1. SiSn (P-3m1): GFN1-xTB (tight binding) (remark: without LO-TO splitting) ω$_{max}$(Γ) 411 1/cm
2. Mg2SnSiN4 (C2), +3.6% biaxial strain in the (001) plane, other dimensions held: DFT (r2SCAN) hole effective mass m$_h$* harmonically averaged over directions 4.839 m_0, strain energy 34.82 meV atom⁻¹, ⟨σ$_∥$⟩ (tension positive) 12.12 GPa
3. ZrSnS$_4$, sheet: HSEsol calculated VBM–CBM gap 1.0 eV
4. CuHf (Pm$\bar{3}$m, No. 221): RPBE (remark: doubtful) N(E) within ~0.2 eV of E$_F$ 1.579 states/eV per atom
5. TiSeTe, sheet: DFT-PBEsol N(E) within ~0.2 eV of E$_F$ 0.446 states/eV per atom
6. TaVS$_5$ (P2/m, No. 10): DFT-PBE N(E) within ~0.4 eV of E$_F$ 0.474 states/eV per atom
7. TiCo (P4/nmm, No. 129): DFT-PBEsol density ρ 6.785 g/cm3, ⟨d$_{NN}$⟩ 2.389 Å, a 3.107 Å, unit-cell edge length c 5.417 Å, mean distance between the cobalt site and the 9 closest atoms 2.559 Å
8. MnFeCo$_3$Ni$_3$ (P$\bar{4}$m2, No. 115), biaxial ε$_∥$ = +1.2%, (001) plane: DFT-PBEsol N(E) within ~0.2 eV of E$_F$ 1.123 states/eV per atom, spin polarization P close to the Fermi level -2.54 %, maximum site-projected spin moment 2.792 μB, strain energy 2.046 meV atom⁻¹, ⟨σ$_∥$⟩ (tension positive) 2.656 GPa
9. zinc-blende ZnS, biaxial ε$_∥$ = +1.2%, (001) plane: Stillinger-Weber (force field) V/N 20 Å³/atom [measured: unstrained ZnS (F-43m): volume = 19.09 Å³/atom (diffraction)]
10. thortveitite-type Mn$_2$P$_2$O$_7$, biaxial ε$_∥$ = +1%, (100) plane: hybrid DFT (HSE06) net spin moment 0.9 μB per atom
11. ThCr2Si2-type BaRu2As2 (I4/mmm): DFT-PBE E$_f$ -0.7 eV/atom
12. fluorite-type SiO$_2$: vdW-DF structural energy difference relative to the P3221 form 1195 meV atom⁻¹
13. Pb$_2$SnTiO$_6$ (Pmm2, No. 25), biaxial ε$_∥$ = +1.6%, (001) plane: DFT-PBE calculated VBM–CBM gap 1.8 eV
14. Ba$_2$SrZr$_3$O$_9$ (P4/mmm, No. 123): DFT (r2SCAN) (remark: doubtful) hole effective mass m$_h$* harmonically averaged over directions 1.335 m_0
15. stumpflite (PtSb): WC calculated VBM–CBM gap 0.0 eV [measured: band gap = 0 eV (B8_1, a metal, no gap)]
16. Ti$_4$FePb$_2$ (I4/mcm, No. 140): DFT-PBE maximum site-projected spin moment 0.210 μB